Pb5MnSb2O11 (Cmcm): calculated and measured properties

Volume. Measurements give 14.98 Å³/atom (diffraction). Calculations give 15.23 Å³/atom with r2SCAN+U.